hexagonal BN / r²SCAN+rVV10 / mean atomic volume: 8.8 Å³ per atom; vs observed: volume = 9.04 Å³/atom (diffraction)